Calculated properties

Si$_{2}$GeN$_{4}$ [P2$_{1}$/m], (010) surface, 4.4 Å thick by PBE0@PBE → theoretical band gap 2.68 eV
CsAuO [I4/mmm] by HSE06@PBE → theoretical band gap 2.57 eV
RuRh2 [P-3m1] by LAK → theoretical band gap 0.00 eV
wurtzite CdSe, (10$\bar{1}$0) surface, 15.2 Å thick by HSE06@PBE → theoretical band gap 1.71 eV; vs observed: bulk CdSe (hexagonal, P63mc): band gap = 1.74 eV
Ca$_{2}$PI [R$\bar{3}$m], (11$\bar{2}$0) surface, 17.2 Å thick by AM05 → theoretical band gap 1.48 eV
Na$_{4}$MgTe$_{2}$Cl$_{2}$ [I4/mmm] by HSEsol → theoretical band gap 1.42 eV
SnSi$_{2}$O$_{6}$ [C2] by HSE06@PBE → theoretical band gap 5.22 eV
W$_{2}$MoS$_{3}$Se$_{3}$ [Cm] by HSE06@PBE → theoretical band gap 1.31 eV
tetragonal GeO$_{2}$ by GGA-PBE → theoretical band gap 1.58 eV; vs observed: band gap = 4.68 eV (rutile, 10 K, optical absorption)
rhombohedral Sb$_{2}$Se$_{3}$, 2D slab, N = 2 layers by HSE → theoretical band gap 0.65 eV; vs observed: bulk Sb2Se3 (Pnma): band gap = 1.2 eV (300 K)
Pd$_{2}$Pt$_{4}$Ge$_{3}$ [Amm2], (010) surface, 11.6 Å thick by AM05 → theoretical band gap 0.00 eV
stishovite (SiO2) [P42/mnm], (001) surface, 5.4 Å film by RPBE → theoretical band gap 4.21 eV; vs observed: bulk SiO2 (P42/mnm): optical gap = 8.75 eV (single crystal, 290 K, optical absorption threshold)